First-principles data

## SnSc2HfO6 (P4/mmm, tetragonal), at 6 GPa
DFT-PBE results
V/N: 12.3 A^3/atom

## stannite Cu2ZnSnSe4, -1% uniaxial strain along [001]
DFT-PBEsol results
⟨ε_⊥⟩: 0.403 %

## SnGe2SiO8 (Pm, monoclinic)
MACE-MPA-0 (machine-learned potential) results
minimum optical phonon frequency ω_min at the Γ point (imaginary modes negative): 139.5 cm⁻¹

## Pb6HgZnS8 (P2/m, monoclinic)
SevenNet-l3i5 (machine-learned potential) results
arithmetic mean of the Voigt and Reuss shear moduli: 14.27 GPa
VRH-averaged elastic modulus E: 36.74 GPa

## monoclinic K2SnCl6, +0.8% biaxial strain in the (010) plane
DFT-PBEsol results
electron effective mass: 0.74 m_e

## NiAs-type CrSb (P63/mmc, hexagonal), spins ferromagnetic
DFT-PBEsol results
V/N: 19.3 A^3/atom
observed: CrSb (P63/mmc): volume 19.88 Å³/atom (diffraction)

## NdAuCd (P63/mmc, hexagonal)
MACE-MPA-0 (machine-learned potential) results
remark: without LO-TO splitting
highest optical phonon frequency at Γ: 132 cm⁻¹

## Ta2SiC (P4/mmm, tetragonal)
PET-OMAD-S (machine-learned potential) results
ΔE_f: 0.03 eV atom⁻¹

## Zr3O (P6322)
DFT-PBEsol results
V/N: 17.4 A^3/atom
observed: Zr3O (R-3c): volume 17.83 Å³/atom (diffraction)

## Cu8S7Se (P3m1)
SevenNet-l3i5 (machine-learned potential) results
arithmetic mean of the Voigt and Reuss shear moduli: 18.08 GPa
VRH-averaged elastic modulus E: 51.01 GPa
elastic tensor component C11: 118.0 GPa
elastic tensor component C12: 84.95 GPa
elastic tensor component C13: 78.51 GPa
elastic tensor component C33: 136.3 GPa

## NaLaPb2O6 (I-42m, tetragonal)
DFT (LDA) results
remark: doubtful: it includes the strain energy of another functional's geometry
ΔE_f: -1.85 eV atom⁻¹

## Ta5MoC6 (C2/m, monoclinic)
optB88-vdW results
ΔE_f: -0.61 eV atom⁻¹

## wurtzite SiC, -0.5% biaxial strain in the (0001) plane
DFT (LDA) results
calculated minimum direct band gap: 4.004 eV
observed: unstrained SiC (cubic, F-43m): smallest direct gap 6.0 eV (300 K)

## Cd3CoC4O12 (R-3, rhombohedral)
PBE+U results
ΔE_f: -1.74 eV atom⁻¹

## Na3VO4 (I-42m, tetragonal)
DFT (LDA) results
remark: doubtful
m_h* (harmonic average over directions): 6.088 m_e

## Ni4Au3Ag2Sn3 (P-3m1, trigonal)
DFT-PBEsol results
ΔE_f: -0.07 eV atom⁻¹